Calculated properties

When NiSi$_2$P$_3$ (space group Cm, #8) is calculated with DFT-PBEsol, the DOS within ~0.4 eV of E$_F$ is 0.306 states/eV per atom.
We ran LDA+U on Ba3FeSn2O9 (space group P-3m1) and found that its DOS within ~0.4 eV of E$_F$ is 0.379 states/eV per atom, its spin polarization around the Fermi energy is 23.15 % and its maximum local spin moment is 3.855 μ_B.
When Nb2Sn3SSe9 (space group P3m1) (+4.5% biaxial strain in the (0001) plane, other dimensions held) is calculated with SG4, the DOS within ~0.4 eV of E$_F$ is 0.386 states/eV per atom.
When Sn4Cd2Se3Te3 (space group P2/m) (at 2 GPa) is calculated with DFT (LDA), the DOS within ~0.4 eV of E$_F$ is 0.218 states/eV per atom.
We ran DFT-PBEsol on Zr8SiC3 (space group R-3m) (at 4 GPa) and found that its DOS within ~0.4 eV of E$_F$ is 0.560 states/eV per atom.
When Cr$_3$Pt$_{13}$ (space group Amm2, #38) (in the unit cell of Cr$_3$Ir$_{13}$) is calculated with DFT-r2SCAN, the DOS within ~0.4 eV of E$_F$ is 0.966 states/eV per atom, the spin polarization around the Fermi energy is 44.62 % and the maximum local spin moment is 2.947 μ_B.
We ran DFT (LDA) on BaCu$_3$O$_4$ (space group Pm$\bar{3}$n, #223) and found that its DOS within ~0.4 eV of E$_F$ is 0.639 states/eV per atom.
When Sb$_3$Ga$_3$N$_5$As (space group P3m1, #156) (in the unit cell of In$_3$Ga$_3$N$_5$As) is calculated with DFT-PBEsol, the DOS within ~0.4 eV of E$_F$ is 0.328 states/eV per atom.
When Mn$_5$Ga$_2$Ge (space group I$\bar{4}$m2, #119) is calculated with HSE12s (remark: not the ground state), the DOS within ~0.4 eV of E$_F$ is 0.371 states/eV per atom and the maximum local spin moment is 4.189 μ_B.
When Co$_2$Ga$_2$S$_5$ (space group P6$_3$/mmc, #194) is calculated with rev-vdW-DF2, the DOS within ~0.4 eV of E$_F$ is 0.418 states/eV per atom, the spin polarization around the Fermi energy is 8.89 % and the maximum local spin moment is 0.690 μ_B.
We ran rev-vdW-DF2 on PtSe$_2$O$_6$F$_2$ (space group P$\bar{3}$, #147) (in the unit cell of PtS$_2$O$_6$F$_2$) and found that its DOS within ~0.4 eV of E$_F$ is 0.458 states/eV per atom.
When Mn$_2$Ga$_2$Si (space group P$\bar{3}$m1, #164) (spin-unpolarized) is calculated with DFT-r2SCAN, the DOS within ~0.4 eV of E$_F$ is 1.234 states/eV per atom.
We ran PBEsol+D3(BJ) on Zn$_3$Sn$_3$Se$_4$Te$_2$ (space group C2/m, #12) and found that its DOS within ~0.4 eV of E$_F$ is 0.249 states/eV per atom.
When InGaB$_5$Sb$_7$ (space group R3m, #160) is calculated with DFT (LDA), the DOS within ~0.4 eV of E$_F$ is 0.182 states/eV per atom.
We ran TASK on In$_3$S$_4$ (space group Fd$\bar{3}$m, #227) (+1% (001) biaxial strain) and found that its DOS within ~0.4 eV of E$_F$ is 0.336 states/eV per atom.
We ran DFT-r2SCAN on MoAl$_5$ (space group P6$_3$22, #182) and found that its DOS within ~0.4 eV of E$_F$ is 0.175 states/eV per atom and its total-energy difference E − E_P321 is -6.19 meV per atom.
We ran rev-vdW-DF2 on HfNbSnS$_6$ (space group P312, #149) and found that its DOS within ~0.4 eV of E$_F$ is 0.248 states/eV per atom.
When CoPd$_2$ (space group Cmcm, #63) (ferromagnetic alignment) is calculated with OFR2, the DOS within ~0.4 eV of E$_F$ is 1.076 states/eV per atom, the spin polarization around the Fermi energy is -65.44 % and the maximum local spin moment is 2.066 μ_B.
We ran DFT-HSE06 on BaSnCuSe$_3$ (space group P2$_1$/m, #11) (-1% (010) biaxial strain) and found that its DOS within ~0.4 eV of E$_F$ is 0.318 states/eV per atom.
We ran DFT-PBEsol on MoCo$_2$Pt (space group I4/mmm, #139) (pressure: 7.5 GPa) and found that its DOS within ~0.4 eV of E$_F$ is 1.165 states/eV per atom and its maximum local spin moment is 0.777 μ_B.
When Ca$_3$Cu$_2$O$_4$Cl$_2$ (space group I4/mmm, #139) (+2% (100) biaxial strain) is calculated with WC, the DOS within ~0.4 eV of E$_F$ is 0.151 states/eV per atom.
When Ta3Cr3C2N4 (space group P3m1) is calculated with PBEsol+SOC, the DOS within ~0.4 eV of E$_F$ is 0.532 states/eV per atom, the maximum local spin moment is 2.674 μ_B and the max. abs. orbital moment on a single atom is 0.027 μ_B.
We ran DFT-HSE06 on NaCa$_3$Ta$_2$O$_9$ (space group P$\bar{3}$m1, #164) and found that its DOS within ~0.4 eV of E$_F$ is 0.392 states/eV per atom.
When MnB$_2$ (space group P6/mmm, #191) (+2.4% strain applied along the [0001] axis) is calculated with mTASK, the DOS within ~0.4 eV of E$_F$ is 0.089 states/eV per atom and the maximum local spin moment is 3.364 μ_B. As measured, unstrained MnB2 (P6/mmm) has an ordered moment of 2.6 μB (powder, for Mn, neutron diffraction).